DFT results

Compound & Space group & System & Method & Remark & Result & expt. \\
\hline
As1 Ga5 P2 Sb2 & P1 & - & HSE06@PBE & - & calculated E$_{gap}$ 1.05 eV & - \\
WMoS4 & Pmma & sheet, 2 layers & LDA & - & ionization energy 5.59 eV & - \\
Cs1 Mn2 P2 & I4/mmm & K-on-Cs substitution, substitution level 1/5 & LDA & - & D(E) averaged from about 0.4 eV below to about 0.4 eV above E$_F$ 0.776 states/eV per atom; spin polarization near the Fermi level -54.51 %; net magnetic moment of the simulation cell (spin only) 16.58 μ_B; largest atomic spin magnetic moment 1.637 μ_B & - \\
wurtzite aluminum antimonide (10$\bar{1}$0) & - & 3.8 Å thick film & PBEsol & - & ionization energy 5.25 eV & AlSb (phase not stated): ionisation energy = 5.22 eV (photothreshold) \\
C2 Cr1 Nb1 & - & (11$\bar{2}$0) slab, film thickness ~7 Å, plane indexed on the ordered lattice, Al replacing the outermost Cr atoms & r2SCAN & doubtful & workfunction 3.84 eV & - \\
Se2 Te2 Ti1 Zr1 & Pm & Cl-on-Se substitution (next to 2 Ti and 1 Zr), substitution level 1/8 & PBE+D3(BJ) & - & substitution energy E$_{sub}$ -0.60 eV & - \\
O5 S3 W4 & Cm & 2D form, 2-layer-thick film & MACE-MPA-0+D3(BJ) (machine-learned potential) & - & cleavage energy 0.12 J m⁻² & - \\
gold (001) & Fm$\bar{3}$m & 12.4 Å thick film & PBEsol & - & γ$_{surf}$ 1.17 J m⁻² & Au (Fm-3m): mean surface energy = 1.4 J/m² (solid-vapor) \\
Ga1 In3 Se4 & P3m1 & P-on-Se substitution (site 2 of 4), substitution level 1/16 & PBE+D3(BJ) & doubtful: the moment doesn't fit the electron count, so bands are partly filled on this k-mesh & calculated energy separation between the highest filled and lowest empty states 0.000 eV & - \\
Co1 Ru1 & P2/m & - & PBE & doubtful & net magnetization 0.41 μB/atom & - \\
Al5 Co2 & P6$_3$/mmc & - & SCAN & doubtful: it includes the strain energy of another functional's geometry & heat of formation -0.48 eV atom⁻¹ & formation enthalpy = -290 kJ/mol (experimental value quoted from de Boer et al.) \\
BaTiO3 & Amm2 & neutral Ti vacancy, 30-atom cell & PBE & - & average outward movement of the atoms coordinating the defect site 0.223 Å; largest host-atom relaxation distance 0.403 Å & - \\